According to HSE06, Mn$_{2}$As (#129) (+3% [100] uniaxial strain, lateral dimensions fixed) has a computed E$_{g}$ of 0.0 eV.
According to PBEsol, Ti$_{3}$Pt$_{3}$Ge$_{2}$Sn (#119) has a Debye temperature derived from elastic moduli of 316.9 K.
At the GFN1-xTB (tight binding) level, Ti$_{2}$S (#194) shows a volume of 17 Å³ per atom. In experiments on Ti2S (Pnnm), the volume is 14.72 Å³/atom (diffraction).
At the r2SCAN level, HfZr$_{3}$N$_{4}$Se$_{2}$ (#8) shows a hole effective mass (harmonic mean over directions) of 0.433 mₑ, an ω$_{max}$(Γ) of the simulation cell of 675.2 cm^-1 and a mixing enthalpy with respect to P$\bar{3}$m1 Hf$_{2}$N$_{2}$Se and P$\bar{3}$m1 Zr$_{2}$N$_{2}$Se of 0.365 meV/atom.